Simulation summary

Within GGA-PBEsol, Pt$_2$Nb (space group Immm, #71) is found to have a volume of 16 Å³ per atom. Experimentally, it has a volume of 15.60 Å³/atom (diffraction).

Zn$_2$RuZr (space group P4/mmm, #123) was studied in r²SCAN+SOC, where its volume equals 16 Å³ per atom.

La3P2S (space group P-3m1) was studied in r²SCAN, where its volume equals 27 Å³ per atom.

Within r²SCAN+D3(BJ), CsH$_2$N (space group Cm, #8) ((100) in-plane biaxial strain of +2%) is found to have a volume of 18 Å³ per atom.

AgIBr$_6$ (space group Fm$\bar{3}$m, #225) was studied in GGA-PBEsol, where its volume equals 39 Å³ per atom.

Within r²SCAN+D3(BJ), In2Ga2STeSe2 (space group Pm) is found to have a volume of 28 Å³ per atom.

Within BLYP+D3(BJ), CdSiN$_2$ (space group I$\bar{4}$2d, #122) (at 4 GPa) is found to have a volume of 12 Å³ per atom.

ZnPt$_2$Ru (space group I$\bar{4}$m2, #119) was studied in MS2, where its volume equals 14 Å³ per atom.

V$_2$O (space group P$\bar{3}$m1, #164) was studied in HISS, where its volume equals 10 Å³ per atom.

Within PET-OMat-S (machine-learned potential), Cu$_2$Ca$_2$AsSb (space group Amm2, #38) is found to have a volume of 22 Å³ per atom.

BiInO$_4$ (space group Cmmm, #65) ((001) in-plane biaxial strain of +1.5%) was studied in HSE, where its volume equals 13 Å³ per atom.

Within r²SCAN-L, Ti$_6$O (space group P$\bar{3}$1m, #162) is found to have a volume of 15 Å³ per atom. In experiments on Ti6O (P-31m), the volume is 15.43 Å³/atom (diffraction).

HgWN2 (space group P63/mmc) was studied in GGA-PBEsol, where its volume equals 13 Å³ per atom.

Within MACE-MPA-0 (machine-learned potential), Tl3VO4 (space group Imm2) (+1.5% uniaxial strain along [100]) is found to have a volume of 22 Å³ per atom.

Within r²SCAN, PbOsTaLi (space group F$\bar{4}$3m, #216) is found to have a volume of 16 Å³ per atom.

TaYN$_2$O (space group Pmc2$_1$, #26) was studied in GGA-PBEsol, where its volume equals 12 Å³ per atom.